Calculated properties

With DFT-PBEsol, we obtain for Ga2Al4PAs5 (Cm) a volume of 22 Å³/atom. With SevenNet-0 (machine-learned potential), we obtain for Li2NiCuO4 (I-4m2) a volume of 9 Å³/atom. Calculations on CuInTe2 (R-3m) with DFT-PBE yield a volume of 26 Å³/atom. In experiments on CuInTe2 (I-42d), the volume is 29.33 Å³/atom (diffraction). With PBE+D3(BJ), we obtain for CdSiO3 (C2/m) a volume of 12 Å³/atom. Experimentally, CdSiO3 (P21/c) has a volume of 12.62 Å³/atom (293 K, diffraction). Calculations on CdSnO3 (Cm) with DFT-PBEsol yield a volume of 13 Å³/atom. With rev-vdW-DF2, we obtain for GeSiO4 (Cmmm) a volume of 9 Å³/atom. Calculations on SiO2 (I41/amd) (pressurized to 4 GPa) with BKS (force field) yield a volume of 8 Å³/atom. In experiments on SiO2 (P3221) at ambient pressure, the volume is 12.55 Å³/atom (diffraction). Calculations on pre-perovskite PbTiO3 (I4/m) (-1% biaxial strain in the (110) plane) with SevenNet-0 (machine-learned potential) yield a volume of 15 Å³/atom. In the lab, unstrained PbTiO3 (I4/m) shows a volume of 14.65 Å³/atom (293 K, diffraction). Calculations on RuAu4 (R-3m) (-0.75% biaxial strain in the (0001) plane) with SevenNet-0 (machine-learned potential) yield a volume of 17 Å³/atom. With DFT (LDA), we obtain for rock salt CaSe a volume of 24 Å³/atom. Calculations on NiV2O6 (P-1) with DFT-PBEsol yield a volume of 10 Å³/atom. As measured, it has a volume of 10.88 Å³/atom (diffraction). With DFT-PBE, we obtain for LiFe2ZnAs2 (P4mm) (-1% uniaxial strain along [001]) a volume of 14 Å³/atom.